Calculated properties

* Mn5NiO8 [P1]: DFT-r2SCAN magnetization M 0.64 μB per atom
* tetragonal BaTiO3 [P4mm], +2% biaxial strain in the (110) plane: BLYP (remark: doubtful: it relaxed to a cell whose proportions differ from the given one's by over 8%) average volume per atom 14.9 Å^3/atom; vs measured: unstrained BaTiO3 (P4mm): volume = 12.86 Å³/atom (diffraction)
* Cl1 P1 Sr1 [I4mm]: MACE-MPA-0 (machine-learned potential) formation energy -0.95 eV/atom
* Y3TlZnP4 [P-43m], at 3 GPa: DFT (LDA) average volume per atom 26.5 Å^3/atom
* H1 O2 Y1 [Pmn2_1]: PET-OMAD-S (machine-learned potential) average volume per atom 11.2 Å^3/atom
* Al1 B5 Sb6 [P3m1]: DFT-PBE average volume per atom 20.0 Å^3/atom
* AgTlSe2 [I41/amd]: DFT-PBEsol average volume per atom 22.6 Å^3/atom; vs measured: AgTlSe2 (P-31m): volume = 28.01 Å³/atom (diffraction)
* In5GaAs6 [Pm], -1.5% biaxial strain in the (010) plane: DFT-PBE average volume per atom 28.0 Å^3/atom
* Bi1 Ge1 Mg10 [C2], +0.8% biaxial strain in the (001) plane: DFT (LDA) electronic DOS in a window of about ±0.4 eV centered on the Fermi energy 0.420 states/eV per atom, avg. in-plane stress (+ = tension) 0.568 GPa
* Ge1 Mo1 Si3 W1 [Pm], +2% biaxial strain in the (001) plane, other dimensions held: optB88-vdW calculated bandgap energy 0.00 eV
* MgPb2S2Se [Imm2], +0.5% biaxial strain in the (100) plane: DFT-HSE06 calculated bandgap energy 1.24 eV
* CoSO4 [Cmcm], +2.4% biaxial strain in the (100) plane, other dimensions held: DFT-PBE magnetization M 0.50 μB per atom
* TeO2 [P212121]: SevenNet-l3i5 (machine-learned potential) average volume per atom 16.8 Å^3/atom; vs measured: volume = 15.23 Å³/atom (diffraction)
* Hg1 Sb3 [I4/mmm], on the lattice of HgBi3: vdW-DF-cx (remark: doubtful) electronic DOS in a window of about ±0.2 eV centered on the Fermi energy 0.549 states/eV per atom
* BaTi2O5 (BT2) [C2], -3.6% biaxial strain in the (100) plane: DFT-r2SCAN calculated smallest direct gap 2.954 eV
* Pd1 Pt1 V6 [P4/mmm], +1% biaxial strain in the (001) plane: DFT-r2SCAN electronic DOS in a window of about ±0.2 eV centered on the Fermi energy 1.256 states/eV per atom
* YScInN3 [P3m1]: PET-OMat-S (machine-learned potential) bulk elastic modulus 162 GPa
* GeSiO4 [I-4], on the lattice of SnSiO4: DFT-PBE effective mass of electrons 0.57 m₀
* Ba1 Ca1 O6 V2 [P4/mmm]: SevenNet-0 (machine-learned potential) arithmetic mean of the Voigt and Reuss shear moduli 48.36 GPa, Young's modulus (Voigt–Reuss–Hill average) 130.7 GPa, elastic constant C11 171.3 GPa, elastic constant C12 119.2 GPa, elastic constant C13 132.3 GPa, elastic constant C33 232.7 GPa
* Y2SiWO8 [I-4], +1.5% uniaxial strain along [001]: PET-OMat-S (machine-learned potential) ΔE vs. the undeformed cell 1.438 meV/atom, tension-positive uniaxial stress 2.571 GPa
* Ge3 Ta5 [I4/mcm]: DFT-PBE average volume per atom 16.8 Å^3/atom
* ScCrH2 [Pmmm], on the lattice of ScVH2: DFT-PBEsol electronic DOS in a window of about ±0.2 eV centered on the Fermi energy 0.621 states/eV per atom, average Fermi velocity 2.718 10⁵ m/s, spin polarisation near the Fermi level 10.00 %
* Bi2 Fe1 O6 Ru1 [C2/m], at 3 GPa: DFT-PBEsol magnetization M 0.43 μB per atom
* F6 Fe1 V1 [P4_2/mcm]: DFT-r2SCAN magnetization M 0.38 μB per atom